{"formula": "rhombohedral Zr2PCl2", "sg": "No. 166", "xc": "r2SCAN meta-GGA", "signed spin polarisation of the current (majority +, minority −) [%]": 0.0, "lowest plasma frequency ωp along any direction [eV]": 0.45, "largest principal value of the plasma frequency tensor [eV]": 5.35, "ρλ product [10⁻¹⁶ Ω m²]": 20.4, "ρλ figure of merit along the optimum axis [10⁻¹⁶ Ω m²]": 13.6, "rms electron velocity at the Fermi level [10⁵ m/s]": 7.65}
{"formula": "tetragonal Zn2NCl", "sg": "No. 122", "xc": "r2SCAN meta-GGA", "computed direct band gap [eV]": 2.24, "measured": "Zn2NCl (Pna21): band gap 3.21 eV"}
{"formula": "trigonal LuTiNbO6", "sg": "No. 143", "xc": "r²SCAN, of the electrons alone, at long wavelengths", "refractive index (RI)": 2.205, "refractive index anisotropy (Δn)": 0.312}
{"formula": "orthorhombic La3Si2", "sg": "No. 65", "xc": "r2SCAN meta-GGA", "density [g/cc]": 5.44, "E_coh [eV per atom]": 4.83, "density of states at the Fermi level [per eV per atom]": 0.875, "measured": "La3Si2 (P4/mbm): density 5.633 g/cm³ (X-ray)"}
{"formula": "tetragonal Hf2PtH2", "sg": "No. 139", "xc": "r2SCAN meta-GGA", "cell volume per atom [Å^3/atom]": 12.6}
{"formula": "hexagonal Li2ReRu2Ir3", "sg": "No. 187", "xc": "r2SCAN meta-GGA", "electron-phonon resistivity at 300 K [μΩ·cm]": 16.9}
{"formula": "Li2IrH", "sg": "Immm", "xc": "r2SCAN meta-GGA", "cell volume per atom [Å^3/atom]": 10.2}
{"formula": "orthorhombic AuI", "sg": "No. 67", "xc": "r²SCAN+rVV10", "cell volume per atom [Å^3/atom]": 32.1, "measured": "AuI (P42/ncm): volume 32.48 Å³/atom (diffraction)"}
{"formula": "defect chalcopyrite ZnGa2S4", "case": "temperature: 300, doping: 19", "xc": "a relaxation time of 10 fs in r²SCAN", "maximum n-type power factor at 300 K (τ = 10 fs) [μW/(cm K²)]": 2.0, "peak thermoelectric power factor (PF) for holes at 300 K with a constant relaxation time of 10 fs [μW/(cm K²)]": 26.5}
{"formula": "rhombohedral CaSnP2Se6", "sg": "No. 146", "xc": "DD-r²SCANH with spin-orbit coupling", "smallest vertical gap relative to the band gap Eg, both from DD-r2SCANH [eV]": 0.23}
{"formula": "NaSrBiI2", "sg": "I4/mmm", "xc": "r2SCAN meta-GGA", "optical transmission window width above the lowest-energy plasmon [eV]": 0.42, "width of the spectral range with hyperbolic behavior [eV]": 1.81, "chroma √(a*² + b*²)": 52, "CIE 1976 lightness (L*)": 53, "a* (CIE 1976 L*a*b*)": 48, "yellowness (b*)": 20}
{"formula": "tetragonal CaMgPb2", "sg": "No. 123", "xc": "r²SCAN, for the best-conducting or the mean polarisation", "lowest plasmon energy (best-conducting or mean polarization) [eV]": 12.06}
{"formula": "rhombohedral CaAl2O(BO3)2", "sg": "No. 155", "xc": "r2SCAN meta-GGA", "total magnetic moment per atom [μB per atom]": 0.00}
{"formula": "NiAs-type ZrTe", "sg": "P63/mmc", "xc": "r²SCAN+rVV10", "density [g/cc]": 7.60, "E_coh [eV per atom]": 5.20, "density of states at the Fermi level [per eV per atom]": 0.369}
{"formula": "CaSnN2", "sg": "R-3m", "xc": "QSGW with the vertex", "QP energy gap at the vertex-corrected QSGW level [eV]": 3.07, "minimum direct band gap from QSGW with vertex corrections [eV]": 3.12, "measured": "band gap 2.3 eV (UV-vis diffuse reflectance)"}
{"formula": "hexagonal Li2IrSi3", "sg": "No. 194", "xc": "r2SCAN meta-GGA", "density [g/cc]": 5.70, "E_coh [eV per atom]": 4.56, "density of states at the Fermi level [per eV per atom]": 0.24}